Simulation summary

* Li2Mo2O11Se2 [Pmn2_1, no. 31]: PBEsol length of lattice vector a 8.270 angstrom, lattice parameter b 16.683 angstrom, cell length c 19.269 angstrom
* Ni-Ti-In compound Ni2TiIn [Fm-3m, no. 225]: BLYP length of lattice vector a 6.218 angstrom; vs experiment: a = 6.098 Å (X-ray diffraction)
* grossular garnet Al2Ca3Si3O12: optB88-vdW length of lattice vector a 11.901 angstrom; vs experiment: a = 11.606 Å (100 K, diffraction)
* β-Ga2O3 [C2/m]: BEEF-vdW length of lattice vector a 12.509 angstrom, lattice parameter b 3.097 angstrom, cell length c 5.897 angstrom, unit-cell angle β 103.67 degrees; vs experiment: a = 12.219, b = 3.04, c = 5.805 Å (monoclinic beta, ceramic, powder XRD, on the paper's own axes)
* CsCl-type NiTi: r2SCAN+rVV10 length of lattice vector a 2.980 angstrom; vs experiment: a = 3.015 Å
* YbNaP2S6 [P-1, no. 2]: r2SCAN+D3 length of lattice vector a 6.830 angstrom, lattice parameter b 7.039 angstrom, cell length c 9.072 angstrom, lattice angle α 87.47 degrees, unit-cell angle β 87.66 degrees, unit cell angle ∠(a, b) 88.47 degrees
* TiS3 (titanium sulfide) [P2_1/m, no. 11]: PBEsol length of lattice vector a 4.902 angstrom, lattice parameter b 3.365 angstrom, cell length c 8.860 angstrom, unit-cell angle β 97.15 degrees; vs experiment: a = 4.948, b = 3.379, c = 8.748 Å (single crystal, single-crystal X-ray diffraction, on the paper's own axes)
* monoclinic GeP [C2/m]: rVV10 length of lattice vector a 15.498 angstrom, lattice parameter b 3.715 angstrom, cell length c 9.369 angstrom, unit-cell angle β 101.18 degrees; vs experiment: a = 15.195, b = 3.634, c = 9.194 Å (single crystal, single-crystal X-ray diffraction, on the paper's own axes)
* In4Se3 (indium selenide) [Pnnm, no. 58]: vdW-DF3-opt2 length of lattice vector a 12.388 angstrom, lattice parameter b 15.262 angstrom, cell length c 4.142 angstrom; vs experiment: a = 12.308 Å (single crystal, single-crystal X-ray diffraction, on the paper's own axes)
* cubic diamond (C): r2SCAN0 length of lattice vector a 3.540 angstrom; vs experiment: a = 3.567 Å (diamond, 298 K, recovered after high-pressure laser heating, powder XRD)
* triclinic WCuO4: PBE+U length of lattice vector a 4.887 angstrom, lattice parameter b 4.936 angstrom, cell length c 6.100 angstrom, lattice angle α 86.34 degrees, unit-cell angle β 78.94 degrees, unit cell angle ∠(a, b) 85.01 degrees; vs experiment: a = 4.71, b = 5.845, c = 4.888 Å (on the paper's own axes)
* LaIr2 [Fd-3m]: rVV10 length of lattice vector a 7.826 angstrom; vs experiment: a = 7.686 Å (C15 Cu2Mg type)
* LaSbS2Br2 [P2_1/c, no. 14]: revPBE+D3 length of lattice vector a 8.734 angstrom, lattice parameter b 9.115 angstrom, cell length c 16.683 angstrom, unit-cell angle β 104.87 degrees
* CsTmCdTe3 (cesium thulium cadmium telluride) [Cmcm, no. 63]: vdW-DF3-opt2 length of lattice vector a 4.442 angstrom, lattice parameter b 16.642 angstrom, cell length c 11.643 angstrom; vs experiment: a = 4.457, b = 16.824, c = 11.696 Å (293 K, diffraction, on the paper's own axes)
* Cu3Bi6S10I [Pnma, no. 62]: r²SCAN length of lattice vector a 17.609 angstrom, cell length c 27.484 angstrom; vs experiment: a = 17.476, b = 4.008, c = 27.391 Å (296 K, diffraction, on the paper's own axes)
* cattierite (CoS2): BLYP length of lattice vector a 5.661 angstrom; vs experiment: a = 5.535 Å (pyrite, powder XRD)